DFT results

According to r²SCAN, SrAgMnAs2 (I-4m2) has an average volume per atom of 22.2 A^3/atom. According to SevenNet-l3i5 (machine-learned potential), NbWSrCsO₆ (F4̄3m) has an average volume per atom of 14.1 A^3/atom. Experiment gives unstrained GaInO3 (P63/mmc) a volume of 11.42 Å³/atom (diffraction). At the SevenNet-0 (machine-learned potential) level, GaInO₃ (R3̄) (ε_[0001] = +1.6%, uniaxial) shows an average volume per atom of 11.7 A^3/atom. At the HSE06+D3(BJ) level, ScTaO4 (Pnc2) (+0.8% uniaxial strain along [001]) shows a calculated smallest direct gap of 5.231 eV. At the PBE+D3(BJ) level, In₄SSeTe₄ (C2/m) shows a calculated energy gap of 0.00 eV. According to DFT-LDA, NiPdCoMn (Pmm2) (-3% biaxial strain in (001), no Poisson relaxation) (remark: doubtful) has an E_strained − E_unstrained of 20.39 meV/atom and an avg. in-plane stress (+ = tension) of -10.23 GPa. At the PBE+D3(BJ) level, sulfur (S) (P3₂21) (ε_[11̄00] = +1.5%, uniaxial) (remark: doubtful) shows a lattice parameter along the a axis of 4.319 Å. According to GGA-PBE, Al₂LaYO₆ (P3̄m1) (in the YLuAl₂O₆ lattice) has an average nearest-neighbor distance of 1.914 Å and a mean La-site bond distance (CN = 6) of 2.311 Å. As measured, unstrained Rh2MnGe (L21, Fm-3m) has a saturation moment per atom of 1.07 μB (spontaneous magnetisation at 4.2 or 5 K). At the GGA-PBE level, Rh₂MnGe (Fm3̄m) (in the MnCo₂Ge lattice) shows a net spin moment of 1.10 μB/atom. At the GGA-PBE level, TaSiC2 (R3m) (-2.4% uniaxial strain along [1-100], other dimensions held) shows a density of states N(E) averaged over approximately E_F ± 0.2 eV of 0.404 states/eV per atom, a Fermi velocity averaged over the Fermi surface of 3.539 10⁵ m/s, an E_strained − E_unstrained of 9.591 meV/atom and a uniaxial stress (tension positive) of -9.641 GPa. At the DFT-LDA level, hafnium monosulfide (HfS) (P6₃mc) shows a calculated energy gap of 0.00 eV. According to GGA-PBEsol, Mg2ZnHgSTe3 (Pmm2) (+1% biaxial strain in the (001) plane, other dimensions held) has an electron effective mass m* of 0.10 m_0. At the GGA-PBEsol level, TiMoGeSi3 (C2) (-2.25% biaxial strain in the (001) plane, other dimensions held) shows a density of states N(E) averaged over approximately E_F ± 0.2 eV of 0.397 states/eV per atom, an E_strained − E_unstrained of 18.26 meV/atom and an avg. in-plane stress (+ = tension) of -9.782 GPa. According to GGA-PBEsol, BeCuAs (P6₃/mmc) has a calculated energy gap of 0.00 eV. Experimentally, Gd2O3 (Ia-3) has a volume of 15.80 Å³/atom (293 K, diffraction). According to GGA-PBEsol, gadolinia (Gd₂O₃) (P4̄m2) has an average volume per atom of 15.9 A^3/atom. At the PW91 level, Cu₄MgS₄Se (R3m) shows an average volume per atom of 19.7 A^3/atom. At the GGA-PBEsol level, lithium aluminum telluride (LiAlTe₂) (R3m) shows a harmonic mean of the directional hole effective masses of 0.462 m_0. According to rev-vdW-DF2, Ti2S3Te (P3m1) has a ρ_calc of 4.220 g/cm^3, an average nearest-neighbor distance of 2.496 Å, a lattice parameter along the a axis of 3.407 Å, a c lattice constant of 25.02 Å and a mean Ti-site bond distance (CN = 6) of 2.533 Å. When Rb2Te (phase not stated) is measured, the band gap is 3.3 eV. According to vdW-DF-cx, rubidium telluride (Rb₂Te) (P6₃/mmc) has a calculated energy gap of 1.72 eV. At the GGA-PBE level, MoNbN₂ (P3m1) (under 4 GPa) shows a density of states N(E) averaged over approximately E_F ± 0.2 eV of 0.616 states/eV per atom. At the rSCAN level, Al₆P₃As₂Sb (P3m1) shows a calculated energy gap of 0.67 eV. According to PET-OMat-S (machine-learned potential), SnHf₃S₈ (P4̄m2) has a ΔH_f of -1.03 eV per atom. According to GW (G0W0 from PBE), PbNaI₃ (Pm3̄m) has a calculated smallest direct gap of 1.888 eV. At the r²SCAN+SOC level, Ge₃As₄ (P4̄3m) shows a B_0 of 56 GPa.